Simulation summary

The (101) surface of Ca2Rh in I4/mcm (6.9 Å film) was studied in DFT (r2SCAN), where its work function equals 3.00 eV.
Within DFT (r2SCAN), the Co3Fe4(0001) surface in R-3m, rhombohedral (film thickness 5.7 Å) (remark: doubtful) is found to have a work function of 4.13 eV.
Within DFT (r2SCAN), the GaAuCa2(110) surface in P4/mmm, tetragonal (film thickness 10.1 Å) is found to have a work function of 2.96 eV.
Within hybrid DFT (HSE06), the (110) surface of Ba2LaAu in P4mm (13.8 Å film) is found to have a work function of 2.33 eV.
Within DFT (PBEsol), a (100) film of TaVMo (about 8 Å thick (on the ordered crystal's own axes)) is found to have a work function of 4.00 eV.
Within r2SCAN+D3(BJ), an atomically thin sheet of Nb2TaHfS8 in C2/m, monoclinic (layer count 1) is found to have a work function of 5.58 eV.
The (101) surface of Au4Cu in I4/mmm (11.3 Å film) was studied in DFT (r2SCAN), where its work function equals 4.97 eV.
Within DFT (PBEsol), the (001) surface of YCo4Sn6 in I-42m (4.6 Å film) is found to have a work function of 4.58 eV.
Within DFT (r2SCAN), a (100)-oriented film of Ni5Pt2Fe2 (about 12 Å thick, orientation given in the ordered crystal's axes, with manganese in place of the outermost nickel) is found to have a work function of 4.77 eV.
Within hybrid DFT (HSE06), the Pd3Co(110) surface in P4/mmm, tetragonal (film thickness 3.8 Å) is found to have a work function of 4.78 eV.
Within hybrid DFT (HSE06), the CuO(100) surface in I4/m, tetragonal (film thickness 3.4 Å) (remark: doubtful) is found to have a work function of 4.97 eV. In experiments on CuO (tenorite, C2/c), the work function is 5.3 eV.
Within GAM, the (010) surface of BaRu2Ge2 in Fddd (10.5 Å film) is found to have a work function of 3.68 eV.
Within SOGGA, the (0001) surface of Pt2AuTe3 in P-3m1 (10.2 Å film) is found to have a work function of 4.83 eV.
the CuPdMg3(100) surface in Cmcm, orthorhombic (film thickness 4.5 Å) was studied in DFT (r2SCAN) (remark: doubtful), where its work function equals 3.60 eV.
A (11-20) film of BaAuGe (about 9 Å thick (on the ordered crystal's own axes), with La for the outermost Ba) was studied in rVV10, where its work function equals 3.89 eV.
Within HSE12, a (100) film of CaPdBi (about 11 Å thick (on the ordered crystal's own axes), with Sb for the outermost Bi) is found to have a work function of 4.01 eV.
Within rMS-RPBEl, the (110) surface of Mn2FeSn in F-43m (8.4 Å film) is found to have a work function of 4.14 eV.
The (110) surface of quaternary Heusler MnRhCoSn in F-43m (4.3 Å film) was studied in DFT (r2SCAN), where its work function equals 4.45 eV.
the GaCo4Mn3(100) surface in I4/mmm, tetragonal (film thickness 4.0 Å) was studied in r2SCAN+rVV10, where its work function equals 4.25 eV.
A (10-10)-oriented film of AlAuNiZr (about 11 Å thick, with palladium in place of the outermost gold) was studied in hybrid DFT (HSE06), where its work function equals 3.56 eV.
Within HISS, the InFe2Nb(110) surface in Fm-3m, cubic (film thickness 8.6 Å) (remark: doubtful: this k-mesh is coarse for a metal) is found to have a work function of 4.68 eV.
A (110) film of MgScAu2 (about 9 Å thick) was studied in mBEEF, where its work function equals 3.88 eV.
the orthorhombic FeLuO3(100) surface (film thickness 11.0 Å) was studied in DFT (PBEsol) (remark: doubtful), where its work function equals 4.57 eV. In experiments on FeLuO3 (hexagonal, P63cm), the work function is 4.6 eV (film, (001) face, UPS).
the Sc3Se(001) surface in Cmcm, orthorhombic (film thickness 4.2 Å) was studied in DFT (r2SCAN), where its work function equals 3.10 eV.
Within hybrid DFT (HSE06), the Au3Hf2(110) surface in I4/mmm, tetragonal (film thickness 9.8 Å) is found to have a work function of 4.45 eV.
Within optPBE-vdW, a (001)-oriented film of WNb2 (about 10 Å thick, with tantalum in place of the outermost niobium) is found to have a work function of 4.28 eV.
the AlZn3Zr4(110) surface in P4/mmm, tetragonal (film thickness 6.5 Å) was studied in DFT (r2SCAN), where its work function equals 3.86 eV.
the GaPdLa(10-10) surface in P-62m, hexagonal (film thickness 12.4 Å) was studied in hybrid DFT (HSE06), where its work function equals 2.38 eV.
the NiSc3C4(100) surface in Immm, orthorhombic (film thickness 8.5 Å) was studied in hybrid DFT (HSE06), where its work function equals 3.92 eV.
Within rMS-RPBEl, the (100) surface of YCu4As2 in P42/mnm (7.3 Å film) is found to have a work function of 4.37 eV.
the Zn2AgSc4Mg(11-20) surface in R-3m, rhombohedral (film thickness 9.6 Å) was studied in hybrid DFT (HSE06), where its work function equals 3.88 eV.
Within vdW-DF3-opt1, the Sn3Pt2MgSr2(010) surface in Cm, monoclinic (film thickness 4.4 Å) is found to have a work function of 3.57 eV.